DFT results

compound, symmetry, system, theory, volume [Å³ per atom], measured
CuIr, P-6m2, -, DFT (PBEsol), 13.0, -
Li2PdO2, Immm, -2.25% uniaxial strain along [010], DFT (PBEsol), 10.1, unstrained Li2PdO2 (Immm): volume = 10.41 Å³/atom (diffraction)
ScTi3N4, Pm-3m, -, DFT (PBEsol), 9.7, -
cubic SrF2, Fm-3m, at 10 GPa, DFT (PBE), 14.9, SrF2 (Fm-3m) at ambient pressure: volume = 16.26 Å³/atom (diffraction)
α-Ti, -, -, DFT (PBE), 17.3, volume = 17.66 Å³/atom (diffraction)
rutile SnO2, P42/mnm, -, DFT (PBE), 12.6, volume = 11.92 Å³/atom (diffraction)
AlB2-type NbB2, -, -, r2SCAN meta-GGA, 9.2, -
rutile GeO2, P42/mnm, -, DFT (PBEsol), 9.4, volume = 9.20 Å³/atom (diffraction)